Computed values

Au3Ga4Sr (P4/mmm), (112) face
functional: r2SCAN
work function: 4.0 eV

BaIr2In3 (P6/mmm), (11-21) surface
functional: r2SCAN+rVV10
work function: 3.3 eV

FeSbTe (P21/c), (001) face
functional: r2SCAN
work function: 4.7 eV

CoNb4Si (P4/mcc), (112) face, without spin polarization
functional: PBEsol
work function: 4.2 eV

IrOTi3 (Cmcm), (010) face
functional: r2SCAN
work function: 3.6 eV

C15 LaRh2, (100) face
functional: r2SCAN
work function: 3.3 eV

Ga2Mn (P-1), (111) face
functional: r2SCAN
work function: 4.5 eV

BaGdGe2Zn2 (P63/mmc), (11-28) face
functional: r2SCAN
work function: 3.4 eV

TiMoB (Cmcm), (101) surface
functional: r2SCAN
work function: 4.5 eV

Au2Ga2Zn (P63/mmc), (10-11) face
functional: r2SCAN
work function: 4.4 eV

IrZr2 (I4/mcm), (310) face
functional: r2SCAN
work function: 3.6 eV

B6Co12Nd (R-3m), (10-10) face
functional: r2SCAN
work function: 4.8 eV

C3Cr2Ta2 (C2/m), (101) face
functional: r2SCAN
work function: 3.8 eV

Fe3Sn7 (Im-3m), (111) face
functional: r2SCAN
work function: 4.2 eV

B2 titanium aluminide (Pm-3m), (310) face
functional: r2SCAN
work function: 4.0 eV

Co5Ga2Mn (I4/mmm), (101) face
functional: r2SCAN
work function: 4.3 eV

IrN3Sr3 (P63/m), (11-20) face
functional: r2SCAN
work function: 2.5 eV

C3Nb2Zr2 (R-3m), (10-14) face
functional: r2SCAN
work function: 3.3 eV

Co2Ge2La (I4/mmm), (001) face
functional: r2SCAN
work function: 2.0 eV

AlC4Ti8 (I4/m), (100) face
functional: r2SCAN
work function: 3.8 eV

Fe3LiNi12 (P4/mmm), (112) face
functional: r2SCAN
work function: 4.5 eV

MoVZr (Imma), (110) face
functional: r2SCAN
work function: 3.8 eV

CuAl2-type NiTa2, (332) face, without spin polarization
functional: r2SCAN
work function: 4.3 eV

Al3C4Y5 (P4/mbm), (110) face
functional: r2SCAN
work function: 3.6 eV

Co5O8 (F-43m), (100) face
functional: r2SCAN
work function: 5.7 eV

AlCo6Mn5 (Cmmm), (132) face
functional: r2SCAN
work function: 4.5 eV

Ga2LaPdPt (P4/nmm), (103) face
functional: r2SCAN
work function: 3.9 eV

Sc2Zr (C2/m), (401) face
functional: r2SCAN
work function: 3.2 eV

AlCo2 (P-3m1), (11-20) face
functional: r2SCAN
work function: 4.9 eV

Lu2FeAl3 (R-3m), (21-31) surface
functional: r2SCAN
work function: 3.6 eV

α-diplatinum silicide, (001) face
functional: r2SCAN
work function: 5.1 eV
experimental value: Pt2Si (I4/mmm): work function = 5.17 eV (photoemission in ultrahigh vacuum)

Sc3In (Pm-3m), (110) surface
functional: r2SCAN
work function: 3.7 eV